Simulation summary

Formula	Symmetry	System	Method	Remark	Result	expt.
orthorhombic beryllium hydrogencarbonate	C222$_{1}$, no. 20	-	G0W0@r2SCAN	-	calculated G0W0 band gap 10.32 eV	-
orthorhombic Tb$_{2}$Hf$_{2}$O$_{7}$	Ama2, no. 40	-	HSE06	4f levels left out	calculated direct band gap 5.57 eV	-
trigonal AlSi$_{6}$C$_{6}$NH	P$\bar{3}$m1, no. 164	orbitals: Al C H N Si	r2SCAN+rVV10	-	monolayer CBM Si(p) fraction 0.00 %	-
triclinic Zr$_{15}$N$_{16}$	P$\bar{1}$, no. 2	H interstitial (H$_\text{i}$)	r2SCAN	-	binding energy (BE) of one additional H atom -0.53 eV; change in cell volume induced by one extra hydrogen atom 1.3 Å^3; change in total magnetic moment of the cell on adding one H atom 0.00 μB	-
monoclinic CuAl	P2/m, no. 10	-	r2SCAN	-	net spin moment 0.00 μB/atom	-
hexagonal Re$_{2}$B$_{3}$	P$\bar{6}$m2, no. 187	-	r2SCAN	-	bulk modulus K 359 GPa	-
rock-salt rubidium fluoride	Fm$\bar{3}$m, no. 225	-	DD-r2SCANH with spin-orbit coupling	-	calculated bandgap energy 11.20 eV	optical gap = 9.5 eV (lowest absorption peak)
orthorhombic iron diboride	Pmmn, no. 59	dilute solid solution of copper	r2SCAN	-	solution energy of Cu 2.18 eV; solution enthalpy ΔH$_{sol}$ of Cu at the solid solubility limit 2.18 eV; change in supercell volume due to one Cu atom 2.9 Å^3; solution enthalpy difference (at saturation minus from the element) 0.00 eV	-
orthorhombic BaSb$_{2}$Te$_{4}$(111) surface	Cmcm, no. 63	-	r2SCAN+rVV10	-	γ$_{surf}$ 0.38 J m-2	-
cubic CuCo$_{5}$Se$_{8}$(311) surface	F$\bar{4}$3m, no. 216	-	r2SCAN	-	γ$_{surf}$ 0.80 J m-2	-
trigonal Bi$_{2}$Se	P$\bar{3}$m1, no. 164	-	PBEsol	-	calculated bandgap energy 0.00 eV	-
Ca3SbN	Pm-3m	temperature: 300, doping: 20	a constant relaxation time in r2SCAN with spin-orbit coupling	-	constant-relaxation-time thermoelectric power for 10²⁰ electrons/cm³ at 300 K -74 μV K⁻¹; thermopower at 300 K for hole doping of 10²⁰ cm⁻³ within the constant scattering time approximation 58 μV K⁻¹	-
tetragonal Fe$_{4}$Pt$_{3}$Au	P4/mmm, no. 123	-	r2SCAN	-	largest atomic magnetic moment 3.26 μB; magnetization 1.43 T; Fermi-level spin polarization magnitude 53 %; energy gain of the FM state over the most stable alternative spin configuration 43 meV per magnetic atom	-
tetragonal Li$_{2}$Pd$_{3}$Be$_{2}$	I4/mmm, no. 139	-	r2SCAN	-	bulk modulus K 65 GPa	-
Mg5PtIn	P4/mmm	-	r2SCAN	-	G-modulus 33 GPa; Young's modulus 83 GPa	-
NiAs-type ZrTe	P63/mmc	-	r2SCAN+rVV10	-	formation enthalpy -0.99 eV per atom	-